DFT-r2SCAN gives NaLaOsN₄ in P2₁ a volume of 19 Å³ per atom.
r2SCAN+rVV10 gives cubic NO2 in Im-3 a volume of 12 Å³ per atom. In the lab, NO2 (Im-3) shows a volume of 12.94 Å³/atom (100 K, diffraction).
DFT-r2SCAN gives KBaHgBi in F-43m a volume of 37 Å³ per atom.
DFT-r2SCAN predicts that CsK₂LiSn₄ in Cmcm has a volume of 39 Å³ per atom.
DFT-r2SCAN predicts that Ba₃Mn₂Hg₂As₂ in I4/mmm has a volume of 29 Å³ per atom.
DFT-HSE06 predicts that CsHgOF in C2/m has a volume of 29 Å³ per atom.
r2SCAN+U gives Li₂CoMnO₄ in P2/c a volume of 9 Å³ per atom.
DFT-r2SCAN predicts that Cu₂FeO₄ in Fd3̄m has a volume of 10 Å³ per atom.
r2SCAN+D4 predicts that ZrP₂S₆ in P4₂/m has a volume of 24 Å³ per atom.
DFT-r2SCAN predicts that RbMnTe₂ in I4̄m2 has a volume of 36 Å³ per atom.
DFT-r2SCAN gives Li₂MnTeSe in I2₁2₁2₁ a volume of 24 Å³ per atom.
r2SCAN+rVV10 gives Cs₂GeBrF₅ in I4mm a volume of 21 Å³ per atom.
r2SCAN+rVV10 gives Cu₂InS₃ in Cc (without spin polarization) a volume of 20 Å³ per atom.
r2SCAN+rVV10 predicts that ZnGaAsTe in Cc has a volume of 25 Å³ per atom.
DFT-r2SCAN predicts that half-Heusler LiMgP in F-43m has a volume of 18 Å³ per atom.
r2SCAN+U gives Mn2ScTaO6 in R3 a volume of 12 Å³ per atom.